First-principles data

| Crystal | Space group | System | Method | Cell volume per atom [A^3/atom] | experiment |
|---|---|---|---|---|---|
| Sr2YTaO6 | P21/c | at 12 GPa | GGA-PBEsol | 13.0 | Sr2YTaO6 (P21/c) at ambient pressure: volume = 14.04 Å³/atom (293 K, diffraction) |
| Xe | Fm-3m | at 4.5 GPa | PET-OMat-S+D3(BJ) (machine-learned potential) | 39.7 | - |